| Formula | Symmetry | Case | expt. | Theory | Remark | Result |
|---|---|---|---|---|---|---|
| Sc2Se3 | Fddd | Be interstitial | - | the study of a defect (r2SCAN, against HSE06's band edges) | - | defect formation energy (DFE) with EF at the center of the band gap, under defect-favoring growth conditions -0.02 eV; interstitial formation energy at mid-gap (elemental reference) -0.04 eV |
| Zr8C4N3 | C2/m | - | - | r2SCAN | - | elongation of the Wulff polyhedron 1; particle flatness (Wulff model) 1; weighted surface energy of the Wulff shape 1.72 J/m²; ΔEf (5 nm particle) -1.168 eV per atom; Wulff shape sphericity Ψ 0.81 |
| LiCuGa2S4 | I-4 | (110) slab | - | r2SCAN+rVV10 | - | surface energy per unit area 0.70 J/m² |
| Ta2V3Os | P63/mmc | (0001) slab | - | learned potential, on a structure that it relaxed and DFT didn't | - | CO adsorption energy E_ads by machine-learned force field (MLFF-optimised geometry, not re-optimised with DFT) -2.74 eV |
| Sr2SnSe4 | Ama2 | - | - | r2SCAN+rVV10 | - | total (electronic + ionic) dielectric constant ε0 for screening of a point charge 11.5 |
| Bi4Te3Se3 | R3m | Mg interstitial | - | the study of a defect (r2SCAN+rVV10, against HSE06's band edges) | - | defect formation energy (DFE) with EF at the center of the band gap, under defect-favoring growth conditions 0.41 eV; interstitial formation energy at mid-gap (elemental reference) -1.81 eV |
| MnNb8Mo3O32 | P1 | - | - | r2SCAN | the magnetic order is undecided | highest magnetic moment on any atom 0.72 μ_B; magnetization 0.02 T; energy gain of the FM state over the most stable alternative spin configuration 0.0 meV per magnetic atom |
| Gd2MgIr2 | Immm | - | - | r2SCAN | - | volume 21.2 Å³/atom |
| MgSeO3 | Pnma | - | - | r2SCAN | - | crystal density 4.44 g/cc; energy relative to competing phases 37 meV atom⁻¹; cohesive energy 4.30 eV per atom |
| HfZrO4 | P-1 | - | - | r2SCAN | without LO-TO splitting | highest-frequency Γ mode without LO–TO splitting 759 cm-1 |
| LiAgF2 | R-3m | - | - | an optimally tuned hybrid with spin-orbit coupling | - | calculated band-gap energy 4.57 eV |
| YTa2N4 | Cmcm | (001) slab, slab: large | - | r2SCAN | - | E_ads(H) from r2SCAN -0.954 eV |
| Bi3Nb12VO36 | P1 | (10-2) surface | - | r2SCAN | - | surface energy per unit area 0.81 J/m² |
| MgMoO4 | P-1 | - | MgMoO4 (C2/m): band gap = 4.97 eV (single crystal, optical absorption edge) | HSE06 | - | calculated Eg (direct) 4.28 eV; crystal density 4.68 g/cc |
| Er4AlS2 | Cmcm | neutral S vacancy, S-rich | - | r2SCAN | - | E_f 5.02 eV |
| Hf4CN3 | R-3m | Cl interstitial | - | r2SCAN | - | change in total magnetic moment of the cell on adding one Cl atom 0.00 μ_B |
| LiSc(CN2)2 | Pbcn | - | - | r2SCAN+rVV10 | - | crystal density 2.42 g/cc; energy relative to competing phases -32 meV atom⁻¹; cohesive energy 5.94 eV per atom |
| NiIr2 | Immm | - | - | r2SCAN | - | mean energy for a set of vacant lattice sites 1.65 eV |
| BaSr2Al5 | P63/mmc | - | - | r2SCAN | - | magnetic moment per atom 0.00 μ_B/atom |
| Sc4CNS2 | P2/m | - | - | r2SCAN+rVV10 | - | magnetic moment per atom 0.00 μ_B/atom |
| Cu2ZnGeSe2S2 | C2 | - | - | r2SCAN | - | volume 20.1 Å³/atom |
| Th3Pd5-type Er3Si5 | - | - | - | r2SCAN | 4f moments left out | magnetic moment per atom 0.00 μ_B/atom |
| CaIn2Se4 | R-3m | - | - | the study of doping limits (r2SCAN+rVV10, against HSE06's band edges) | - | EF − EV at the p-type doping limit 0.96 eV; n-type pinning energy below the CBM -1.11 eV; larger of the n-type and p-type doping limits 0.96 eV |
| Ti2Sn3 | Fmmm | - | - | r2SCAN | - | formation energy -0.05 eV per atom |